First-principles data

Calculations on NiAlGe (space group No. 216) with optPBE-vdW yield a mean density of states in a window of roughly ±0.2 eV centred on EF of 0.357 states/eV per atom, a mean Fermi velocity ⟨vF⟩ of 8.671 10⁵ m/s, a polarization-averaged intraband plasma energy of 7.015 eV and a direction-averaged ρλ of 9.159 10⁻¹⁶ Ω m². With PBEsol, we obtain for titanium disulphide (space group No. 136) (under 4 GPa pressure) a softest optical mode frequency at q = 0 (negative if unstable) of 26.48 cm^-1. With HSE06, we obtain for SrRuZn (space group No. 187) a softest optical mode frequency at q = 0 (negative if unstable) of 119.6 cm^-1. With r2SCAN, we obtain for Cd3Mg2Se2Te3 (space group No. 160) a density of 4.821 g cm⁻³, an average nearest-neighbor distance of 2.707 angstrom, a lattice parameter along the a axis of 4.491 angstrom, a length of lattice vector c of 54.82 angstrom and an average nearest-neighbor distance at the 4-coordinate Mg site of 2.747 angstrom. Calculations on Zn5SSe3Te (space group No. 160) (cell parameters taken from Sn5SSe3Te) with PBEsol yield a theoretical band gap of 0.00 eV. With HSE06, we obtain for Sc3YO (space group No. 221) (under 0.5 GPa pressure) a theoretical band gap of 0.00 eV. Calculations on Ti2CuPtGa2 (space group P-6m2) with PBEsol (remark: without LO-TO splitting) yield a highest optical phonon frequency at Γ of 304 cm^-1. Calculations on In2B2PSbAs2 (space group Pm) with HSE06 (remark: doubtful: it relaxed to a cell whose proportions differ from the given one's by over 8%) yield an enthalpy of formation of 0.18 eV/atom. With HSE06, we obtain for Ni2AgSb (space group No. 225) (remark: without LO-TO splitting) a highest optical phonon frequency at Γ of 194 cm^-1. With rVV10, we obtain for TiSn2S5Se (space group P3m1) a Hill shear modulus of 21.06 GPa, a Hill-averaged Young's modulus of 53.24 GPa, a c11 of 117.4 GPa, a c12 of 33.60 GPa and a c13 of 15.35 GPa. Calculations on BaSrPt2Ge6 (space group Amm2) (-1.5% uniaxial strain along [001]) with r2SCAN (remark: without LO-TO splitting) yield a highest optical phonon frequency at Γ of 231 cm^-1. Calculations on SrCa4Mg (space group P4/mmm) with PBEsol yield a c33 of 19.85 GPa, a c44 of 14.00 GPa, a polarization-averaged intraband plasma energy of 3.255 eV, an ωp (basal plane) of 3.483 eV, an intraband plasma frequency ωp (E ∥ c) of 2.743 eV and a direction-averaged ρλ of 17.27 10⁻¹⁶ Ω m². Calculations on MgZn2S2Se (space group P3m1) (-1% biaxial strain in the (0001) plane) with PBEsol yield a lattice parameter along the a axis of 3.880 angstrom, a length of lattice vector c of 9.711 angstrom, a density of 3.910 g cm⁻³, an average nearest-neighbor distance of 2.348 angstrom, a d_min(Se–first shell) of 2.416 angstrom and a maximum first-shell Se–neighbour separation r_max of 2.572 angstrom. With HSE06, we obtain for B11 TiAg (space group P4/nmm) (remark: doubtful: the average over energy may be far from the value at the Fermi level itself, and can even change the other way) a mean density of states in a window of roughly ±0.2 eV centred on EF of 0.277 states/eV per atom. With r2SCAN, we obtain for LaNi2Mg (space group No. 166) (cell parameters taken from LaNi2In) (remark: doubtful) an intraband plasma frequency ωp (E ∥ c) of 2.480 eV. With PBEsol, we obtain for Cs2Ag3H5 (space group No. 12) (cell parameters taken from Cs2Na3H5) (remark: doubtful) an orientationally averaged electronic relative permittivity εr,∞ of 6.338 and an orientationally averaged refractive index in the long-wavelength limit of 2.518. With r2SCAN, we obtain for YZr2Rh (space group P4mm) a density of 6.954 g cm⁻³, an average nearest-neighbor distance of 2.932 angstrom, a lattice parameter along the a axis of 3.335 angstrom, a length of lattice vector c of 8.036 angstrom and an average nearest-neighbor distance at the 4-coordinate Rh site of 2.786 angstrom. With r2SCAN+D3(BJ), we obtain for Sn2GeSe6 (space group No. 148) (remark: without LO-TO splitting) a highest optical phonon frequency at Γ of 267 cm^-1. With MACE-MPA-0 (machine-learned potential), we obtain for Cs4GaI5 (space group I4) (remark: without LO-TO splitting) a highest optical phonon frequency at Γ of 110 cm^-1. Calculations on dimagnesium tricarbide (space group No. 12) (uniaxially strained by +3.6% along [001], zero transverse strain) with DD-RSH-CAM yield a theoretical band gap of 2.41 eV. When unstrained CaMoO4 (tetragonal scheelite, I41/a) is measured, the band gap is 3.79 eV (powder, UV-vis diffuse reflectance). With LDA, we obtain for scheelite-type CaMoO4 (space group I41/a) (+3% uniaxial strain along [110]) a theoretical band gap of 3.43 eV. Calculations on Ti6AlSi (space group No. 187) with PBEsol yield an enthalpy of formation of -0.40 eV/atom. With PBEsol, we obtain for YAlOSe2 (space group P4/nmm) a V/N of 18.8 Å³ per atom. With r2SCAN, we obtain for MgZnO2 (space group No. 187) a V/N of 11.2 Å³ per atom. With N12, we obtain for SiN2 (space group Pa-3) (-2% uniaxial strain along [111]) (remark: without LO-TO splitting) a highest optical phonon frequency at Γ of 1056 cm^-1. With PET-MAD-S 1.6 (machine-learned potential), we obtain for TaMo5 (space group P2/m) a maximum zone-centre phonon frequency ω_max of the modelled cell of 229.9 cm^-1. Calculations on Rb2CaMgSb2 (space group No. 115) with r2SCAN yield an enthalpy of formation of -0.86 eV/atom. Calculations on Ti5Nb3 (space group No. 123) with PBEsol yield an enthalpy of formation of 0.06 eV/atom. Calculations on IrSn2 (space group Fm-3m) with mBEEF yield an enthalpy of formation of -0.37 eV/atom. Calculations on LaCuGa2 (space group R-3m) with RPA@r2SCAN yield an enthalpy of formation of -0.50 eV/atom. Calculations on SrCu4P2 (space group No. 166) with SCAN yield a theoretical band gap of 0.00 eV. With optB88-vdW, we obtain for V2CN (space group No. 187) (remark: without LO-TO splitting) a highest optical phonon frequency at Γ of 687 cm^-1.